{"formula": "PdAu₂In₄", "sg": "R3̄m, No. 166", "xc": "HSE06", "remark": "without LO-TO splitting", "highest zone-center phonon frequency [cm⁻¹]": 176}
{"formula": "Zr3N4", "sg": "R-3m", "case": "+1.6% biaxial strain in the (0001) plane", "xc": "r²SCAN", "remark": "without LO-TO splitting", "highest zone-center phonon frequency [cm⁻¹]": 662}
{"formula": "NiSi", "sg": "Pmmn", "case": "+3% shear strain between [010] and [100]", "xc": "HSE06", "remark": "without LO-TO splitting", "highest zone-center phonon frequency [cm⁻¹]": 420, "measured": "NiSi (Pnma): highest zone-centre phonon = 398 cm⁻¹ (film, Raman scattering at room temperature)"}
{"formula": "B-Ta2O5", "sg": "C2/c", "case": "at 3 GPa", "xc": "PBEsol", "remark": "without LO-TO splitting", "highest zone-center phonon frequency [cm⁻¹]": 950}